DFT results

magnesium iron hydride [#225], [110], [001] shear strain component = +4.5%; PBEsol (remark: without LO-TO splitting); top zone-centre optical mode: 1923 cm^-1 [experiment: unstrained Mg2FeH6 (Fm-3m): highest zone-centre phonon = 1873 cm⁻¹ (Raman and inelastic neutron scattering)]
C6H10Cl4N4Sn [P-1], at 4 GPa; HSE06+D3; a-axis lattice constant: 6.758 Å; lattice parameter b: 6.797 Å; c: 7.122 Å; ρ: 2.343 g/cm³; average nearest-neighbor distance ⟨d<sub>NN</sub>⟩: 1.275 Å; d<sub>min</sub>(H–first shell): 1.037 Å
SrGaSiH [P3m1], +1.2% biaxial strain in the (10-10) plane; HSE06; wavenumber of the lowest-lying optical phonon at the Brillouin zone centre (negative if imaginary): 120.7 cm^-1
Ir<sub>4</sub>Ni<sub>3</sub> [#139]; PBEsol; ρ: 17.81 g/cm³; average nearest-neighbor distance ⟨d<sub>NN</sub>⟩: 2.542 Å; a-axis lattice constant: 2.679 Å; c: 24.55 Å; ⟨d<sub>NN</sub>⟩ (Ni site, 12-fold coordination): 2.582 Å
CoO<sub>3</sub>Ru [#148]; PBEsol; formation enthalpy: -1.00 eV/atom
Ag<sub>6</sub>Au<sub>3</sub>BiSn<sub>2</sub> [#156]; r2SCAN+rVV10; density of states within about 0.4 eV of the Fermi energy: 0.292 states/eV per atom
Ag<sub>2</sub>CdSSnTe<sub>3</sub> [#8], Cm configuration, 50% heteroatomic pairs; LAK; electron effective mass m*: 0.10 m₀
C<sub>6</sub>H<sub>18</sub>N<sub>8</sub>O<sub>6</sub>S<sub>2</sub> [#2], (001) biaxial strain, ε = -3.6%; r2SCAN+D3(BJ); atomic volume: 8.5 Å^3/atom [experiment: unstrained C6H18N8O6S2 (P-1): volume = 9.19 Å³/atom (100 K, diffraction)]